ordered CuInSe0.5S1.5 (space group C2, #5) / PET-MAD-S 1.6 (machine-learned potential) / lowest optical phonon frequency at Γ (imaginary shown as negative) 60.62 cm^-1
Na3MgCo2F9 (space group P4/mmm) / PBE+U / max. atomic spin moment m_s 2.800 Bohr magnetons
HfNbCSi (space group R3m) / PET-OMAD-S (machine-learned potential) (remark: without LO-TO splitting) / highest phonon wavenumber at q = 0 (without LO–TO splitting) 627 cm^-1
La4BiSb (space group Cmmm, #65) / AM05 (remark: doubtful: it includes the strain energy of another functional's geometry) / energy difference ΔE with respect to the I4mm ordered configuration -1.254 meV per atom
ordered Ge0.25Si0.75 (space group C2/m, #12) / PBEsol / cell volume per atom 21 A^3/atom
ordered Mg0.75Zn0.25O (space group Pmmm, #47), ε_[100] = -2%, uniaxial / PET-MAD-S 1.6 (machine-learned potential) / cell volume per atom 9 A^3/atom
Sn5Si6 (space group C2/c), at 6 GPa / PBEsol / cell volume per atom 20 A^3/atom
MoPtSe2Te2, sheet / HSE06 (remark: doubtful: this k-mesh is coarse for a metal) / work function 4.4 eV
ordered Ge0.375Si0.625 (space group P3m1, #156), [1-100], [0001] shear strain component = +2.25% / PBE0 / theoretical smallest valence-to-conduction band gap at the same k-point 2.003 eV
tetragonal strontium titanate (space group I4/mcm, #140) / vdW-DF (remark: without LO-TO splitting) / highest phonon wavenumber at q = 0 (without LO–TO splitting) 775 cm^-1 [expt.: SrTiO3 (cubic perovskite, Pm-3m): highest zone-centre phonon 546 cm⁻¹ (earlier experimental reports)]
bromargyrite (silver bromide), (111) plane strained biaxially by -1% / GFN1-xTB (tight binding) (remark: without LO-TO splitting) / highest phonon wavenumber at q = 0 (without LO–TO splitting) 70 cm^-1 [expt.: unstrained AgBr (Fm-3m): highest zone-centre phonon 79 cm⁻¹ (290 K, far-infrared reflection)]
ordered GaSe0.5S0.5, nanosheet / PBE / formation energy per atom -0.6 eV per atom